DFT results

Formula & Symmetry & System & experiment & Method & Cell volume per atom [Å^3/atom] \\
\hline
GeO$_{6}$TaY & No. 149 & - & - & N12 & 11.9 \\
face-centered cubic Pt & - & - & volume 15.09 Å³/atom (diffraction) & GFN1-xTB (tight binding) & 17.3 \\
O$_{4}$Pb$_{3}$ & No. 135 & - & volume 18.20 Å³/atom (293 K, diffraction) & PET-OMat-S (machine-learned potential) & 19.7 \\
GaN$_{8}$ScY$_{6}$ & No. 10 & ε$_{biax}$ = +3% in the (001) plane & - & r²SCAN & 14.3 \\
Na2AuGaF6 & C2/m & - & - & GGA-PBEsol & 14.6 \\
BiCa$_{2}$K$_{2}$Sb & No. 99 & - & - & BLYP & 42.1 \\
Cu$_{3}$NbSe$_{3}$Te & No. 160 & - & - & r²SCAN & 23.6 \\
CrN$_{2}$NbW$_{2}$ & No. 99 & - & - & GGA-PBEsol & 11.3 \\
TiCo6Ge6 & P6/mmm & -1% uniaxial strain along [11-20] & - & GGA-PBEsol & 12.4 \\
RuSc$_{6}$Se$_{2}$ & No. 189 & - & - & mBEEF & 20.2 \\
CoIr$_{3}$Ni$_{2}$Y$_{6}$Zn$_{3}$ & No. 44 & uniaxial strain ∥ [001]: -1.5% & - & r²SCAN & 19.1 \\
C$_{4}$H$_{8}$N$_{2}$O$_{2}$S & No. 2 & - & volume 9.64 Å³/atom (173 K, diffraction) & HSE06+D3 & 9.5 \\
Os4Pt5 & I4/mmm & - & - & PET-OMat-S (machine-learned potential) & 15.1 \\
AlMo$_{5}$TaTi & No. 107 & - & - & PET-OMat-S (machine-learned potential) & 16.0 \\
C4MnNO5 & C2/c & - & - & PET-OMAD-S+D3(BJ) (machine-learned potential) & 15.1 \\
Al$_{3}$BNP$_{3}$ & No. 8 & ε$_{biax}$ = +1% in the (010) plane & - & r²SCAN & 15.8 \\